First-principles data

formula, symmetry, system, functional, remark, result, observed
ScGa2AlO6, Cm, at 5 gigapascals, GLLB-SC, doubtful, directional harmonic mean hole mass ⟨1/m_h*⟩⁻¹ 1.386 m0, -
manganese distannide, I4/mcm, -, PBEsol, -, magnetic moment per atom 0.7 μB per atom, -
KScTi2O6, Amm2, -, PBEsol, -, directional harmonic mean hole mass ⟨1/m_h*⟩⁻¹ 1.608 m0, -
NaLiGa2Se4, C222_1, -, B3LYP, -, computed band gap E_g 3.2 eV, -
hafnium diselenide, Pa-3, -, PET-MAD-S 1.6+D3(BJ) (machine-learned potential), -, formation energy per atom -1.3 eV atom⁻¹, -
Ag4FCl3, P4/mmm, (110) in-plane biaxial strain of +1%, GFN1-xTB (tight binding), -, computed lowest direct bandgap 2.380 eV, -
Sn2Ge2SeTe3, Pm, "+1% biaxial strain in the (001) plane, other dimensions held", PBE0@PBE, -, computed band gap E_g 1.5 eV, -
InGaAl2N4, P-42m, "+1% (001) biaxial strain, out-of-plane dimension fixed", PBEsol, -, energy difference ΔE with respect to the unstrained lattice 2.722 meV atom⁻¹; average of the two in-plane principal stresses (tension taken as positive) 3.809 GPa, -
Sc2InN3, P-3m1, -, revPBE, -, effective mass of electrons 0.52 m0, -
zinc-blende magnesium oxide, -, -, rigid-ion Morse (force field), without LO-TO splitting, highest optical phonon frequency at Γ 476 cm-1, "MgO (rocksalt, Fm-3m): highest zone-centre phonon 396.5 cm⁻¹ (single crystal, 295 K, infrared reflectance)"
MgCdZn2O4, P4mm, constrained to the MgCdSn2O4 lattice, LDA, -, computed band gap E_g 0.0 eV, -
tetragonal zircon bismuth vanadate, -, "uniaxial [110] strain of +2.4%, laterally clamped", GLLB-SC, -, directional harmonic mean hole mass ⟨1/m_h*⟩⁻¹ 0.992 m0, -
CdZnS2, P3m1, -1% uniaxial strain parallel to [0001], Stillinger-Weber (force field), -, "energy difference ΔE with respect to the unstrained lattice 0.780 meV atom⁻¹; uniaxial stress (+ tensile, − compressive) -1.116 GPa", -
AgCuAl, R3m, -, PET-OMAD-S (machine-learned potential), without LO-TO splitting, highest optical phonon frequency at Γ 302 cm-1, -
Ti2TaMo3, Cmmm, (001) in-plane biaxial strain of +1%, PBEsol, -, unit-cell edge length a 3.208 Å; b 4.638 Å; cell length c 12.81 Å; density 9.835 g/cm³; average nearest-neighbor distance 2.656 Å; shortest Mo–X distance (X in the first shell) 2.628 Å, -
Sn5GeSi2, Cm, -, PET-OMat-S (machine-learned potential), without LO-TO splitting, highest optical phonon frequency at Γ 314 cm-1, -